AM05 run on O₈PbZr₃ (#21) (remark: doubtful: it includes the strain energy of another functional's geometry) finished: ΔE_mix vs. I41/amd PbO₂ and I41/amd ZrO₂ = 17.65 meV per atom
r2SCAN run on Mg₂O₈P₂Sr (#148) finished: atomic volume = 11.2 Å³ per atom
SevenNet-l3i5 (machine-learned potential) run on HfZr2C3 (P3m1) finished: minimum optical phonon frequency ω_min at the Γ point (imaginary modes negative) = 74.07 1/cm
SevenNet-l3i5 (machine-learned potential) run on Cs2NaInCl4 (P2/m) finished: atomic volume = 36.0 Å³ per atom
PET-OMat-S+D3(BJ) (machine-learned potential) run on Bi₄CdGa₄Te (#160), -1.5% equibiaxial strain in (112̄0) finished: atomic volume = 32.3 Å³ per atom
HSE06 run on ordered Mg₀.₅Cd₀.₅SiP₂ (#82) finished: computed smallest direct gap = 2.138 eV
PBEsol run on CdLi₂Se₂SiTe₂ (#42) finished: isotropic shear modulus μ (Hill approximation) = 12.26 GPa, VRH Young's modulus = 32.71 GPa, ν_VRH = 0.334, polycrystalline P-wave velocity = 3.321 km s⁻¹, isotropic aggregate V_S = 1.659 km s⁻¹
M06-SX run on Au₂HgScSi₂ (#187) finished: N(E) within ~0.2 eV of E_F = 0.225 states/eV per atom
r2SCAN run on cadmium selenide (#194) (remark: doubtful: it includes the strain energy of another functional's geometry) finished: formation energy from the elements = -0.61 eV atom⁻¹; vs measured: CdSe (P63mc): formation enthalpy -140 kJ/mol, or -0.75 eV/atom (298 K, thermochemical tables)
PBEsol+DMFT run on Ir₂Ni (#164), +2% [112̄0] uniaxial strain, lateral dimensions fixed finished: long-time d-shell moment in the paramagnet (maximum over sites) = 0.172 μB, maximum short-time (τ = 0) d-shell moment = 1.056 μB, quasiparticle mass enhancement = 1.296
vdW-DF run on Pd₄Sn (#65) finished: minimum optical phonon frequency ω_min at the Γ point (imaginary modes negative) = 90.58 1/cm
PBEsol run on LiCo2GaO4 (I-42m) (remark: not the ground state) finished: net spin moment = 0.75 μB per atom
AM05 run on Mg2Cu (P63/mmc) finished: N(E) within ~0.2 eV of E_F = 0.302 states/eV per atom
PET-OMat-S (machine-learned potential) run on Ga3PAs2 (Cmc21) finished: Tr(κ_L)/3 at 300 K = 24.69 W/(m·K), isotopically pure lattice thermal conductivity κ_pure at 300 K, averaged over x, y and z = 25.15 W/(m·K)
r2SCAN run on Zr3InB4 (Pmmm) finished: formation energy from the elements = -0.81 eV atom⁻¹
PET-OMat-S (machine-learned potential) run on Rb2CdO2 (I4/mmm) finished: C44 = 9.24 GPa, ν_VRH = 0.290, polycrystalline P-wave velocity = 3.096 km s⁻¹, isotropic aggregate V_S = 1.685 km s⁻¹, θ_D^el = 189.2 K
HSE06+D3(BJ) run on vanadium diselenide (#160), 4 GPa finished: atomic volume = 17.6 Å³ per atom
RPA@r2SCAN run on Sc2InBN4 (Pm) finished: formation energy from the elements = -0.85 eV atom⁻¹
HSE06 run on LuCuOS (P4/nmm), at 5 GPa finished: computed band gap = 2.76 eV
HSE06 run on Hf2TiRu3Fe3Si3 (Imm2) finished: computed band gap = 1.59 eV
HISS run on Br₂CuLi₄N (#71) finished: isotropic shear modulus μ (Hill approximation) = 20.65 GPa, VRH Young's modulus = 52.30 GPa, ν_VRH = 0.266, polycrystalline P-wave velocity = 4.486 km s⁻¹, isotropic aggregate V_S = 2.532 km s⁻¹, θ_D^el = 325.6 K
PBEsol run on ordered Cd₀.₂₅Hg₀.₇₅Se₀.₂₅Te₀.₇₅ (#38) (remark: without LO-TO splitting) finished: maximum zone-center phonon frequency (no LO-TO splitting) = 158 1/cm
SCAN run on Ir₃Nb (#221), biaxially strained by +2.25% in the (001) plane, cell otherwise fixed finished: computed band gap = 0.00 eV
HISS run on CsF₂ (#139) finished: computed band gap = 0.00 eV
PBEsol run on hexagonal gallium nitride, +2% equibiaxial strain in (112̄0) finished: ε_s = 11.0; vs measured: unstrained GaN (P63mc): static permittivity 9 (300 K)
PBEsol run on O₈SiSn₆ (#216), +2.25% [110]/[001] shear strain finished: minimum optical phonon frequency ω_min at the Γ point (imaginary modes negative) = -62.41 1/cm, mean clamped-ion dielectric constant = 5.722
PBEsol run on Cs2AgTaSe4 (Fddd), +1% uniaxial strain along [010] finished: ε_s = 7.5
rVV10 run on α-krypton difluoride finished: atomic volume = 18.3 Å³ per atom
HSE06 run on HfZrSnS6 (Cm) (remark: doubtful: it includes the strain energy of another functional's geometry) finished: ΔE_mix vs. C2/m Zr₂SnS₆ and C2/m Hf₂SnS₆ = 0.218 meV per atom
GW (G0W0 from r2SCAN) run on CCaFKO₃ (#187) finished: computed smallest direct gap = 7.203 eV
PET-OMAD-S (machine-learned potential) run on Li₃S₃Sc₂Te₃Y (#157), +1.6% equibiaxial strain in (101̄0) (remark: without LO-TO splitting) finished: maximum zone-center phonon frequency (no LO-TO splitting) = 358 1/cm
HLE16 run on Ba2LuAuO6 (Fm-3m) (remark: doubtful) finished: CBM effective mass = 0.48 m₀